Computed values

LDA gives a (110) slab of lanthanum monoselenide (LaSe) (about 8 Å thick, with Pb for the outermost La) a calculated bandgap of 0.00 eV.

PET-OMAD-S (machine-learned potential) gives monoclinic HgAl2Se4 (C2, #5) an atomic volume of 25.3 Å³/atom. When HgAl2Se4 (I-4) is measured, the volume is 24.99 Å³/atom (diffraction).

PBEsol predicts that trigonal lithium metaniobate has a calculated largest energy gap near the Fermi level of 3.483 eV and a calculated electronic gap between occupied and empty levels of 3.483 eV. As measured, it has a band gap of 4.0 eV (approximate value).

LDA gives a sheet of BN (P-6m2) (5 layers) an IP of 6.03 eV.

PBEsol gives a neutral aluminum vacancy (next to 2 Ag and 4 Al) in monoclinic Hf4AuAgAl6 (C2/m, #12) (36-atom cell) a DOS near EF (about ±0.4 eV) of 0.745 states/eV per atom.

RPBE predicts that a lithium-for-cadmium substitution in tetragonal cadmium aluminum oxide (CdAl2O4) (I41/amd, #141) (1 in 4) has a calculated largest energy gap near the Fermi level of 3.324 eV and a calculated electronic gap between occupied and empty levels of 0.000 eV.

PBE predicts that the rhombohedral CoAg(11-20) surface (R-3m, #166) (8.1 Å film) has a surface energy σ of 1.02 J/m2.

revPBE+D3(BJ) gives the (11-20) surface of GaAlO3 (R-3) (9.9 Å film) (remark: doubtful: it includes the strain energy of another functional's geometry) a surface energy σ of 2.15 J/m2.

PBE predicts that the zinc-blende gallium mononitride(110) surface (F-43m, #216) (9.5 Å film) has an electron affinity (EA) of 4.14 eV. Experiment gives GaN (wurtzite, P63mc) an electron affinity of 4.1 eV (298 K).

PBE+D3 predicts that a sheet of InGaS2 (R3m) (2 layers) (remark: doubtful) has an electron affinity (EA) of 4.34 eV.

PBEsol predicts that a tin-for-antimony substitution in cubic lithium zinc antimonide (1 in 8) (remark: doubtful) has a total magnetic moment per cell of 0.371 μ_B and a largest atomic spin magnetic moment of 0.050 μ_B.

vdW-DF-C09 gives a neutral tellurium vacancy (site 1 of 2) in rhombohedral IrSeTe (R3, #146) (24-atom cell) a DOS near EF (about ±0.4 eV) of 0.571 states/eV per atom.

optB88-vdW predicts that orthorhombic Ag4Cu4ZnCd3 (Pmm2, #25) (remark: doubtful: it includes the strain energy of another functional's geometry) has a formation energy from the elements of 0.09 eV atom⁻¹.

PBE+D3(BJ) gives a two-dimensional crystal of rhombohedral ZnTiSb2 (R3m, #160) (4 layers) a cleavage energy Ecl of 0.59 J/m2.

PBEsol+D3(BJ) gives a neutral antimony-on-indium antisite defect (site 2 of 3) in monoclinic In3Al3As5Sb (Cm, #8) (36-atom cell, from the pure elements) (remark: doubtful: it includes the strain energy of another functional's geometry) a ΔEf of 1.36 eV.

PBEsol predicts that the (010) surface of monoclinic cobalt diarsenide (CoAs2) (P21/c, #14) (8.7 Å film) has a workfunction of 4.95 eV.